Simulation summary

GW (G0W0 from PBE) run on LiBS2 (P3m1), +2% uniaxial strain along [0001] finished: calculated VBM–CBM gap = 1.90 eV
vdW-DF-cx run on In2Te3 (Cc), on the lattice of Ga2Te3 finished: calculated VBM–CBM gap = 0.23 eV [measured: unstrained In2Te3 (α, F-43m): band gap = 1.1 eV (298 K)]
rSCAN run on Pb2TiZrO6 (P4/mmm) finished: calculated VBM–CBM gap = 1.98 eV
LAK run on C2 Nb1 Ti1 (R-3m) finished: calculated VBM–CBM gap = 0.00 eV
HSE06 run on Mo1 S2 Se2 W1 (P-6m2), +1.5% equibiaxial strain in (0001) finished: calculated VBM–CBM gap = 0.54 eV [measured: Mo1 S2 Se2 W1 (alloy, P63/mmc): optical gap = 1.74 eV (nanostructure, UV-Vis absorbance)]
r²SCAN run on Janus SnSSe finished: calculated VBM–CBM gap = 1.04 eV [measured: SnSSe (alloy, P-3m1): band gap = 1.59 eV (nanostructure, diffuse reflectance)]
r²SCAN run on Zr2CN (P4/mmm), -1.2% biaxial strain in the (001) plane finished: calculated VBM–CBM gap = 0.00 eV
HSE06 run on Mo2S3Se, sheet finished: calculated VBM–CBM gap = 2.08 eV
HSE06@PBE run on Mo1 Se4 W1 (Pmma), +2% equibiaxial strain in (100), other strain components zero finished: calculated VBM–CBM gap = 1.18 eV [measured: Mo0.5W0.5Se2 (monolayer, P63/mmc): optical gap = 1.57 eV (monolayer, 300 K, photoluminescence)]
HSE06+D3(BJ) run on Zr4CAs4 (I4/mmm) finished: calculated VBM–CBM gap = 0.00 eV
HSE06 run on BAs, sheet finished: calculated VBM–CBM gap = 1.17 eV
PBE run on Ga4P2AsSb (Pmm2), +1% biaxial strain in the (100) plane (remark: doubtful: the gap is so narrow that the bands may be crossed or inverted) finished: calculated VBM–CBM gap = 0.02 eV
PBE run on cubic CsPbF3 (Pm-3m), ε_[111] = -0.5%, uniaxial finished: calculated VBM–CBM gap = 2.85 eV
HSE06@PBE run on Ga4 In4 S3 Se5 (P3m1), strained +6.75% in shear between [1-100] and [0001] (remark: doubtful: the cell's symmetry or starting geometry may have kept it from a lower structure) finished: calculated VBM–CBM gap = 1.19 eV
vdW-DF-C09 run on Au3 Cd1 (Pm-3m), under an applied pressure of 12 GPa finished: calculated VBM–CBM gap = 0.00 eV
r²SCAN run on CsCl-type RuSi, -1.5% equibiaxial strain in (110) finished: calculated VBM–CBM gap = 0.00 eV [measured: unstrained RuSi (P213): band gap = 0.26 eV (electrical transport)]
SCAN run on Bi1 In2 La1 O6 (P-3m1) finished: calculated VBM–CBM gap = 1.75 eV
LDA run on Ga4 S3 Se1, isolated sheet, uniaxial strain of +1.6% in the sheet plane, transverse to the shortest primitive vector finished: calculated VBM–CBM gap = 2.23 eV
PBE+SOC run on C3 Ge5 (P-43m), in the unit cell of Si5C3 finished: calculated VBM–CBM gap = 0.00 eV
PBE run on Li1 O3 Ta1 (R-3c) finished: calculated VBM–CBM gap = 3.26 eV [measured: Li1 O3 Ta1 (R3c): band gap = 4.8 eV (powder, UV-vis diffuse reflectance)]
LDA+SOC run on zinc-blende GaN (F-43m) finished: calculated VBM–CBM gap = 1.77 eV [measured: band gap = 3.3 eV (zincblende, 0 K, direct)]
HSE03 run on 2H-WSe2, -1.5% equibiaxial strain in (0001) finished: calculated VBM–CBM gap = 1.21 eV [measured: unstrained WSe2 (layered bulk crystal, P63/mmc): band gap = 1.32 eV (scanning tunnelling spectroscopy)]
HSE06 run on Ga1 N2 Sc1 (Pna21), in the unit cell of ScAlN2 finished: calculated VBM–CBM gap = 4.46 eV
PBE run on Br2 Ge1 I2 Sn1 (R3m), ε_[1-100] = -1.2%, uniaxial finished: calculated VBM–CBM gap = 1.81 eV
PBEsol run on Ga6NSb5 (Cm) finished: calculated VBM–CBM gap = 0.00 eV
WC run on TiNbCu2 (Pmm2), at 8 GPa finished: calculated VBM–CBM gap = 0.00 eV
HSE06 run on S2 Zr1 (Fm-3m) finished: calculated VBM–CBM gap = 0.52 eV [measured: S2 Zr1 (1T, P-3m1): band gap = 1.7 eV]
LDA run on Br3 Mg2 Pb1 Sb1 (P4/mmm), under an applied pressure of 0.5 GPa finished: calculated VBM–CBM gap = 0.00 eV
HSE06 run on ZrSi2O6 (C222) finished: calculated VBM–CBM gap = 6.68 eV
r²SCAN run on N3 Nb2 Ta1 (P21/m) finished: calculated VBM–CBM gap = 0.00 eV
PBEsol run on Al1 As1 Cu1 I1, isolated sheet, in-plane εxx = εyy = +4.8% finished: calculated VBM–CBM gap = 0.00 eV
LDA run on 2H beta-GaSe finished: calculated VBM–CBM gap = 0.82 eV [measured: band gap = 2.0 eV]